Calculated properties

We ran PET-MAD-S 1.6 (machine-learned potential) on ZrGeO4 (I41/a) (-0.75% biaxial strain in the (001) plane) (remark: without LO-TO splitting) and found that its highest optical phonon frequency at Γ is 798 cm^-1. As measured, unstrained ZrGeO4 (I41/a) has a highest zone-centre phonon of 802 cm⁻¹ (powder, Raman spectroscopy).
We ran BEEF-vdW on FeAlH6 (R-3) and found that its largest on-site spin moment is 1.088 μ_B.
When orthorhombic NiPt3 (Pmmm) is calculated with PBEsol+DMFT, the largest long-lived d-shell local moment in the paramagnetic state is 0.374 μ_B, the largest instantaneous d-shell magnetic moment is 1.056 μ_B and the quasiparticle mass renormalisation is 1.347.
We ran r²SCAN on B20 CoSi (P213) (-1.2% uniaxial strain along [110]) and found that its mass per unit volume is 6.903 g/cm^3, its average nearest-neighbour interatomic distance is 2.289 Å, its shortest Si–neighbor distance in the first coordination shell is 2.280 Å, its distance from Si to its farthest first-shell neighbor is 2.719 Å and its mean strain normal to the load axis is 0.331 %. In experiments on unstrained CoSi (cubic, P213), the density is 6.65 g/cm³.
When trigonal Cd5STe5Zn (P3m1) is calculated with TM (remark: doubtful: it includes the strain energy of another functional's geometry), the formation energy from the elements is -0.35 eV/atom.
We ran PBEsol on orthorhombic CaMgO4Sr2 (Cmmm) (remark: doubtful: the cell and its end members may not have kept one structure) and found that its mixing energy relative to Ca3MgO4 and Sr3MgO4 in the Cmmm structure is 58.55 meV atom⁻¹.
When trigonal Al3As2InN2 (P3m1) (on the lattice of GaAl3N2As2) is calculated with HSE06, the computed VBM–CBM gap is 0.00 eV.
When Na2Ga2Se3Te (C2) is calculated with HSE06, the wavenumber of the lowest-lying optical phonon at the Brillouin zone centre (negative if imaginary) is 49.99 cm^-1.
When hexagonal N2STa3 (P6_3/mmc) is calculated with MS1, the formation energy from the elements is -0.61 eV/atom.
When cubic InMgNiPd (F-43m) is calculated with LAK, the volume per atom is 16.4 Å^3/atom.
When cubic Be4OTe3 (P-43m) is calculated with PBEsol, the wavenumber of the lowest-lying optical phonon at the Brillouin zone centre (negative if imaginary) is 97.87 cm^-1.
When tetragonal AgHfZr (P4/nmm) is calculated with PET-OMAD-S (machine-learned potential), the volume per atom is 20.2 Å^3/atom.
We ran SG4 on trigonal F6Na2Sn (P-31m) and found that its wavenumber of the lowest-lying optical phonon at the Brillouin zone centre (negative if imaginary) is 64.59 cm^-1, its orientationally averaged electronic relative permittivity ε_r,∞ is 1.987, its directionally averaged long-wavelength refractive index is 1.410 and its birefringence (n_e − n_o) is 0.004.
We ran BEEF-vdW on trigonal Mo4Ta2W3 (P-3m1) and found that its formation energy from the elements is -0.12 eV/atom.
We ran WC on B4P3Sb (Amm2) (-0.75% uniaxial strain along [100]) and found that its computed smallest direct gap is 0.485 eV.
When NiAs-type IrSn (+1.5% biaxial strain in the (11-20) plane) is calculated with HSE06 (remark: without LO-TO splitting), the highest optical phonon frequency at Γ is 173 cm^-1.
We ran AM05 on monoclinic HNaS (P2_1/m) and found that its formation energy from the elements is -0.72 eV/atom. As measured, HNaS (R-3m) has a formation enthalpy of -238.9 kJ/mol, or -0.8253 eV/atom (298.15 K).
When monoclinic MgO8P2Sn (C2/m) (-1.5% biaxial strain in the (100) plane) is calculated with PBEsol, the volume per atom is 11.3 Å^3/atom.
We ran HSE06 on CaYRh2 (Cmmm) and found that its mean density of states in a window of roughly ±0.4 eV centred on E_F is 0.293 states/eV per atom.
We ran PBEsol on trigonal C3TaTi4V (P3m1) and found that its volume per atom is 12.5 Å^3/atom.
We ran rev-vdW-DF2 on orthorhombic CuMgRbSe2 (Cmme) (remark: doubtful: it includes the strain energy of another functional's geometry) and found that its formation energy from the elements is -0.95 eV/atom.
We ran HSE06 on monoclinic C3GeSi5Sn3 (Cm) (+3% biaxial strain in the (001) plane, other dimensions held) and found that its strain-induced change in total energy is 26.13 meV atom⁻¹ and its avg. in-plane stress (+ = tension) is 7.193 GPa.
We ran MACE-MPA-0 (machine-learned potential) on rhombohedral AgInSSe (R-3m) and found that its volume per atom is 24.6 Å^3/atom.
We ran PET-OMat-S (machine-learned potential) on Hg6S3Se2Te (P-4m2) and found that its formation energy from the elements is -0.14 eV/atom.
When tetragonal Cu2MoTi3 (P4/mmm) is calculated with HSE06, the mean density of states in a window of roughly ±0.4 eV centred on E_F is 0.809 states/eV per atom.
When ZrSn2S5Se (P3m1) is calculated with rVV10 (remark: without LO-TO splitting), the highest optical phonon frequency at Γ is 326 cm^-1.
When tetragonal CoTa3W2 (P4/mmm) is calculated with EAM (force field), the G_H is 82.29 GPa, the Young's modulus (Voigt–Reuss–Hill average) is 216.9 GPa, the single-crystal elastic constant C11 is 281.2 GPa, the single-crystal elastic constant C12 is 162.6 GPa, the single-crystal elastic constant C13 is 158.1 GPa and the single-crystal elastic constant C33 is 269.0 GPa.
We ran AM05 on tetragonal GaIn5P6 (P-4m2) and found that its electron band mass is 0.06 m₀.
When tetragonal CoFe2NiPt2 (P4mm) is calculated with r²SCAN+rVV10, the volume per atom is 12.8 Å^3/atom.
When tetragonal Co2GaY3 (P4/mmm) is calculated with r²SCAN, the length of lattice vector a is 3.450 Å, the unit-cell edge length c is 10.50 Å, the mass per unit volume is 6.037 g/cm^3, the average nearest-neighbour interatomic distance is 2.961 Å, the shortest Y–neighbor distance in the first coordination shell is 2.918 Å and the distance from Y to its farthest first-shell neighbor is 3.450 Å.
We ran PBEsol on zincblende AlP (+1.5% biaxial strain in the (111) plane) and found that its strain-induced change in total energy is 5.246 meV atom⁻¹ and its avg. in-plane stress (+ = tension) is 2.687 GPa.
When Ta10NbV (C2/m) is calculated with PBEsol, the wavenumber of the lowest-lying optical phonon at the Brillouin zone centre (negative if imaginary) is 80.87 cm^-1.